Within GGA-PBEsol, Pt$_{7}$Al$_{3}$ (space group C2/m, no. 12) is found to have a density of states within about 0.2 eV of the Fermi level of 0.439 states/eV per atom.
Within GGA-PBEsol, InGaO$_{3}$ (space group P6$_{1}$, no. 169) is found to have a volume of 15.8 Å³ per atom. Experiment gives InGaO3 (P63/mmc) a volume of 11.42 Å³/atom (diffraction).
Within r²SCAN, anatase (TiO$_{2}$) (-1.5% strain along the [100] axis, no transverse cell relaxation) is found to have a median energy of the optical transitions of 5.982 eV, an energy relative to the unstrained cell of 3.419 meV/atom and a uniaxial stress, positive in tension of -5.951 GPa.
Within r2SCAN+rVV10, ordered PbS$_{0.5}$Te$_{0.5}$ (space group C2/m, no. 12) (remark: doubtful: it includes the strain energy of another functional's geometry) is found to have an energy relative to the P4/mmm structure of -54.56 meV/atom.
Within GGA-PBEsol, a sheet of Zr2S3Se is found to have a hole mass (harmonic mean over directions) of 0.209 m_e.
InGa6P4Sb3 (space group Cm) was studied in r²SCAN, where its shortest distance from P to its first shell of neighbours equals 2.351 Å and its longest distance from P to its first shell of neighbours equals 2.565 Å.
Within BEEF-vdW, TaAlSi (space group P21/m) is found to have a density of states within about 0.4 eV of the Fermi level of 0.368 states/eV per atom.
TiSHBr (space group R3m) (on the lattice of TiSHCl) was studied in LDA, where its mean electron mass equals 1.02 electron masses.
Hf$_{2}$Zr$_{2}$S$_{5}$Se$_{3}$ (space group Pm, no. 6) was studied in rev-vdW-DF2, where its hole mass (harmonic mean over directions) equals 0.258 m_e.
TiZnAl (space group P6$_{3}$/mmc, no. 194) (uniaxial strain ∥ [1-100]: +2%) was studied in r²SCAN (remark: doubtful), where its density of states within about 0.2 eV of the Fermi level equals 0.476 states/eV per atom.
Sc$_{2}$MnAuC (space group P4/mmm, no. 123) was studied in PET-OMat-S (machine-learned potential) (remark: not the ground state; without LO-TO splitting), where its top optical phonon equals 717 cm⁻¹.
Within PBEsol+SOC, Mn$_{3}$Ge (space group Pm-3m, no. 221) (shear strain of +4.5% between the [001] and [110] directions) is found to have a density of states within about 0.2 eV of the Fermi level of 1.132 states/eV per atom, a largest spin moment on one atom of 1.668 μB and a largest orbital moment on one atom, in size of 0.019 μB. Experiment gives Mn3Ge (P63/mmc) an ordered moment of 2.5 μB (for Mn, roughly, at 100 K, by neutron diffraction, on a powder).
IrCo2Cu2Al5 (space group C2/m) was studied in TM (remark: doubtful: it includes the strain energy of another functional's geometry), where its energy of formation equals -0.37 eV per atom.
Within B3LYP, Sc$_{2}$InGaO$_{6}$ (space group R3, no. 146) (ordering with R3 symmetry, 67% of pairs unlike) is found to have a computed band gap of 5.47 eV.
Ti$_{2}$Co$_{2}$Cu$_{2}$InAl (space group P-4m2, no. 115) was studied in r²SCAN, where its density of states within about 0.2 eV of the Fermi level equals 0.869 states/eV per atom.
Within MGGAC, YScAl2N4 (space group R3m) is found to have a computed smallest direct gap of 1.808 eV.